Computed values

When TaSi2 (P6422) is measured, the volume is 14.47 Å³/atom (diffraction).
Q: What does r2SCAN give for C40 tantalum disilicide?
A: The volume is 14.4 Å³ per atom.

Q: What does r2SCAN give for rhombohedral rubidium hexafluorobromate (R-3m)?
A: The volume is 16.6 Å³ per atom.

As measured, FeSO4 (Pnma) has a volume of 11.81 Å³/atom (293 K, diffraction).
Q: What does r2SCAN+U+rVV10 give for β-ferrous sulfate?
A: The volume is 11.7 Å³ per atom.

As measured, PrMo2Si2C (P4/mmm) has a volume of 16.01 Å³/atom (295 K, diffraction).
Task: estimate the r2SCAN result for tetragonal PrMo2Si2C (P4/mmm).
Answer: volume 16.2 Å³ per atom

Task: estimate the r2SCAN+rVV10 result for orthorhombic lithium cobalt fluoride Li2CoF4 (Cmmm).
Answer: volume 10.2 Å³ per atom

In experiments on Ba4Fe2S4I5 (I4/m), the volume is 32.34 Å³/atom (153 K, diffraction).
Task: estimate the r2SCAN+rVV10 result for tetragonal Ba4Fe2S4I5 (I4/m).
Answer: volume 32.4 Å³ per atom

Task: estimate the r2SCAN result for orthorhombic thallium metavanadate (Pnma).
Answer: volume 18.4 Å³ per atom

Q: What does PBE give for KCuCl2 (I-42d)?
A: The volume is 25.6 Å³ per atom.

Task: estimate the r2SCAN+rVV10 result for monoclinic Hg4AsCl4 (C2/m).
Answer: volume 25.9 Å³ per atom

Q: What does r2SCAN give for K2Na2SiO4 (P-1)?
A: The volume is 15.1 Å³ per atom.

Q: What does r2SCAN+U give for Li7VF9 (Cm)?
A: The volume is 9.1 Å³ per atom.

As measured, ZrCl3 (C2/m) has a volume of 40.84 Å³/atom (diffraction).
Q: What does r2SCAN+rVV10 give for rhombohedral zirconium trichloride (R-3c)?
A: The volume is 24.9 Å³ per atom.

Q: What does PBEsol give for rhombohedral intermetallic Li17Sr2 (R-3m)?
A: The volume is 24.1 Å³ per atom.

Task: estimate the r2SCAN+rVV10 result for tetragonal cadmium indium gallium telluride CdInGaTe4 (I-4).
Answer: volume 33.3 Å³ per atom

Measurements on BiF3 (Fm-3m) find a volume of 12.10 Å³/atom (295 K, diffraction).
Q: What does r2SCAN+D4 give for rhombohedral bismuth trifluoride (R-3)?
A: The volume is 21.7 Å³ per atom.

Task: estimate the r2SCAN result for trigonal Ba6N3I2Cl (P-3m1).
Answer: volume 30.5 Å³ per atom